First-principles data

HSE06 predicts that Pb replacing In (site 2 of 4) in monoclinic In$_4$AlP$_5$ (space group Cm) (1 out of 12) has a calculated widest gap near the Fermi level of 0.863 eV and a calculated gap between filled and empty levels of 0.000 eV. Measurements on Al0.2In0.8P (P63mc) find a band gap of 1.8 eV (nanostructure, 300 K, broad cathodoluminescence peak assigned to the shell).